DFT results

ZnMgSe2 in Cm, monoclinic / GGA-PBEsol / mean electron mass 0.14 m_e
NaMgAs in P4/nmm / GGA-PBEsol / mean electron mass 0.11 m_e
cadmium germanium diphosphide in I-42d, tetragonal, on the lattice of ZnGeP2 / GGA-PBEsol / mean electron mass 0.33 m_e
LiISe3 in P6_3, hexagonal / PBEsol+D3 (remark: doubtful) / mean electron mass 0.59 m_e
berndtite (stannic sulfide) in P-3m1, trigonal, -1.5% biaxial strain in the (0001) plane / r²SCAN+D3(BJ) / mean electron mass 0.42 m_e
zinc-blende AlAs in F-43m, at 0.5 GPa / GGA-PBEsol / mean electron mass 0.31 m_e; vs measured: AlAs (F-43m) at ambient pressure: electron mass 0.35 m_e (density-of-states, approximate)
6H-SiC in P63mc, +3% uniaxial strain along [0001] / r²SCAN / mean electron mass 0.63 m_e; vs measured: unstrained SiC (6H, P63mc): electron mass 0.69 m_e
Al3PAs2 in I-4m2, tetragonal, on the lattice of Al3PSb2 / GGA-PBEsol / mean electron mass 0.07 m_e
AlIn2PAs2 in I-4m2, tetragonal / GGA-PBE / mean electron mass 0.04 m_e
B4 zinc monoxide / AM05 / mean electron mass 0.15 m_e; vs measured: electron mass 0.28 m_e (density-of-states)
SnHfC2 in P-4m2, tetragonal / GGA-PBEsol / mean electron mass 0.30 m_e
rock-salt barium monotelluride, -2% biaxial strain in the (110) plane / PBE+D3(BJ) (remark: doubtful) / mean electron mass 0.28 m_e
chalcopyrite copper aluminium ditelluride / GGA-PBEsol / mean electron mass 0.10 m_e
PtZrGe in F-43m, cubic / WC / mean electron mass 1.14 m_e
TlNaS2 in R-3m, rhombohedral / r²SCAN / mean electron mass 0.41 m_e
hafnium germanate in Cmmm, orthorhombic / GGA-PBEsol / mean electron mass 0.34 m_e
Cu4IBr3 in P-43m / GFN1-xTB (tight binding) / mean electron mass 0.28 m_e
AlB2N2P in I-4m2, tetragonal, +2.4% biaxial strain in the (001) plane, other dimensions held / DFT-LDA / mean electron mass 0.36 m_e
w-BN in P63mc, +2.25% shear strain between [11-20] and [0001] / WC / mean electron mass 0.41 m_e
Zn2CaP2 in P-3m1, trigonal, -2% uniaxial strain along [0001] / r²SCAN / mean electron mass 0.32 m_e
rock-salt sodium fluoride in Fm-3m, cubic, -2% uniaxial strain along [110] / GGA-PBEsol / mean electron mass 0.56 m_e
zinc-blende ZnS / GGA-PBE / mean electron mass 0.17 m_e; vs measured: electron mass 0.2 m_e (infrared cyclotron resonance in pulsed fields)
AlInSb2 in P-4m2, tetragonal, on the lattice of GaAlSb2 / GGA-PBEsol / mean electron mass 0.26 m_e
LiF in Fm-3m / PBE+D3 / mean electron mass 0.86 m_e
antifluorite dirubidium sulfide in Fm-3m, cubic, at 6 GPa / DFT-LDA / mean electron mass 0.32 m_e
pyrite FeS2 in Pa-3, at 5 GPa / GGA-PBE / mean electron mass 0.36 m_e
digold sulfide in Pn-3m, cubic / GGA-PBE / mean electron mass 0.44 m_e
AlGaN2 in R-3m, rhombohedral, on the lattice of InAlN2 / r²SCAN / mean electron mass 0.29 m_e
sphalerite zinc monoselenide, at 0.5 GPa / mBJ / mean electron mass 0.19 m_e; vs measured: ZnSe (F-43m) at ambient pressure: electron mass 0.16 m_e (298 K, density-of-states)
Cd2HgS3 in P3m1, trigonal / WC / mean electron mass 0.04 m_e
Ca2PI in R-3m, rhombohedral / PBEsol+D3(BJ) / mean electron mass 0.43 m_e
AlGa2BN4 in P-42m, tetragonal / rev-vdW-DF2 / mean electron mass 0.29 m_e